Calculated properties

Compound	Space group	System	Functional	Remark	Result	measured
molybdenum diselenide	-	sheet, untwisted bilayer, Se facing a hollow of the other layer	DFT-LDA	doubtful	ionization potential 5.24 eV	-
Hf1 V4 Zr1	Pmma, no. 51	2:2 superlattice	PET-OMat-S (machine-learned potential)	-	enthalpy of formation 0.03 eV per atom	-
tungsten disulfide	-	sheet, two monolayers stacked with a 180° twist, sulfur above tungsten	r²SCAN	-	electron affinity (EA) 3.97 eV	-
silver	-	-	GGA-PBEsol	-	density 10.78 g/cc; average nearest-neighbor distance 2.865 Å; lattice constant a 4.051 Å; average distance from Ag to its 12 nearest neighbors 2.865 Å	density 10.5 g/cm³ (pure), a = 4.086 Å (fcc)